Compound  Space group  Method  Atomic volume [Å^3/atom]  measured
Tm8Rh5C12  C2/m, no. 12  r²SCAN  14  -
C24H24Cu2N6O12  P-1, no. 2  r2SCAN+rVV10  9  -
V4CSe5  C2/m, no. 12  r²SCAN  18  -
beta-Zn3(PO4)2  P2_1/c, no. 14  r²SCAN  12  Zn3(PO4)2 (C2/c): volume = 12.80 Å³/atom (diffraction)